Simulation summary

Q: What does PBE+D3 give for AlAsO4 (space group I-4) (-1% uniaxial strain along [001])?
A: The calculated E_gap is 4.6 eV.

Q: What does GGA-PBEsol give for Sc2GaAlO6 (space group R3, #146)?
A: The calculated E_gap is 4.6 eV.

Q: What does GW (G₀W₀@PBEsol) give for Ga3AlP4 (space group Amm2, #38) (at 1.5 GPa)?
A: The calculated E_gap is 2.1 eV.

Task: estimate the HSE03 result for PZT 50/50 (space group P4mm, #99).
Answer: calculated E_gap 3.4 eV

Q: What does WC give for Pt6GeSi2 (space group P31m, #157) (+0.75% biaxial strain in the (0001) plane)?
A: The calculated E_gap is 0.0 eV.

Task: estimate the LDA (VWN)+U result for a nanosheet of cobalt dichloride (+2% uniaxial strain along a shortest lattice vector).
Answer: calculated E_gap 2.7 eV

Task: estimate the optB88-vdW result for TaNbO5 (space group P2/m, #10) (-1.2% biaxial strain in the (001) plane).
Answer: calculated E_gap 2.7 eV

When unstrained SnO2 (rutile, P42/mnm) is measured, the band gap is 3.54 eV (298 K, direct).
Task: estimate the HSE06@PBE result for rutile stannic oxide (space group P42/mnm, #136) (-1% uniaxial strain along [001]).
Answer: calculated E_gap 2.8 eV

Task: estimate the HSEsol result for a nanosheet of HfSSe (+1.5% biaxial strain in its plane).
Answer: calculated E_gap 1.5 eV

Q: What does r2SCAN+rVV10 give for MgCd2HgTe4 (space group Cm, #8) (-2.4% uniaxial strain along [001])?
A: The calculated E_gap is 1.1 eV.

Q: What does r2SCAN+D3(BJ) give for Nb2Mo3 (space group C2/m) (-1% uniaxial strain along [100])?
A: The calculated E_gap is 0.0 eV.

Measurements on unstrained Al2Se3 (defect wurtzite, P63mc) find a band gap of 3.1 eV (300 K).
Q: What does HSE06@PBE give for aluminium selenide (space group P-3m1, #164) (+2.4% uniaxial strain along [1-100], other dimensions held)?
A: The calculated E_gap is 0.9 eV.

Task: estimate the HSE result for B4NPAs2 (space group Pmm2, #25).
Answer: calculated E_gap 0.0 eV

Q: What does GGA-PBE give for HgInS2 (space group P63/mmc, #194)?
A: The calculated E_gap is 0.0 eV.

When unstrained KTa0.5Nb0.5O3 (alloy) is measured, the band gap is 3.6 eV.
Q: What does GGA-PBE give for K2TaNbO6 (space group R3m, #160) (-2.25% biaxial strain in the (0001) plane)?
A: The calculated E_gap is 1.9 eV.

Task: estimate the GGA-PBEsol result for Rb4SeS4 (space group P-43m, #215) (+3% shear strain between [110] and [001]).
Answer: calculated E_gap 1.4 eV

Q: What does LAK give for Sr2Zr2O3Se3 (space group Pmmm, #47)?
A: The calculated E_gap is 1.2 eV.

Task: estimate the PBE+D3(BJ) result for calcite-type sodium nitrate (-0.75% biaxial strain in the (0001) plane).
Answer: calculated E_gap 2.8 eV

Task: estimate the rSCAN result for SrSnHfZrO6 (space group R3m, #160) (-1.5% biaxial strain in the (0001) plane).
Answer: calculated E_gap 3.6 eV

When unstrained SnO (P4/nmm) is measured, the band gap is 0.7 eV (indirect, approximate).
Task: estimate the HSE06+D3(BJ) result for stannous oxide (space group Pmn21, #31) (+1% uniaxial strain along [001]).
Answer: calculated E_gap 2.0 eV

As measured, RuSi0.5Ge0.5 (alloy, P213) has a band gap of 0.2 eV (electrical transport).
Q: What does mBJ give for Ru2GeSi (space group P21, #4)?
A: The calculated E_gap is 0.2 eV.

Q: What does GGA-PBE give for ScInO3 (space group R-3, #148)?
A: The calculated E_gap is 3.5 eV.

Q: What does HSE06@PBE give for Sn3Ge3N8 (space group C2, #5) (+0.5% uniaxial strain along [100])?
A: The calculated E_gap is 1.8 eV.

Task: estimate the GGA-PBE result for Co2PdSi6 (space group P-3m1).
Answer: calculated E_gap 0.0 eV

When AlP (cubic, F-43m) is measured, the band gap is 2.42 eV.
Task: estimate the GW (G₀W₀@PBE) result for 2H-aluminium phosphide.
Answer: calculated E_gap 2.8 eV

In the lab, ZnS (P63mc) shows a band gap of 3.91 eV (2H, 2 K, gap at Gamma).
Task: estimate the GW (G₀W₀@PBEsol) result for wurtzite zinc(II) sulfide (space group P63mc, #186).
Answer: calculated E_gap 3.4 eV

Q: What does HSE give for ScAl2N3 (space group P63mc, #186) (on the lattice of GaAl2N3)?
A: The calculated E_gap is 4.5 eV.

Task: estimate the mBJ result for scandium tantalate (space group Cmc21, #36).
Answer: calculated E_gap 4.6 eV

Task: estimate the HSE06@PBE result for Hg2P3Cl (space group C2/c).
Answer: calculated E_gap 1.7 eV

Task: estimate the DFT-LDA result for La2Zn17 (space group R-3m, #166).
Answer: calculated E_gap 0.0 eV

Measurements on MgZn2O3 (alloy, P63mc) find a band gap of 3.99 eV (film, optical transmission).
Q: What does HSE06@PBE give for MgZn2O3 (space group R3) (at 15 GPa)?
A: The calculated E_gap is 3.6 eV.

Task: estimate the HSE06@PBE result for Li2TaNbO6 (space group R-3, #148).
Answer: calculated E_gap 4.7 eV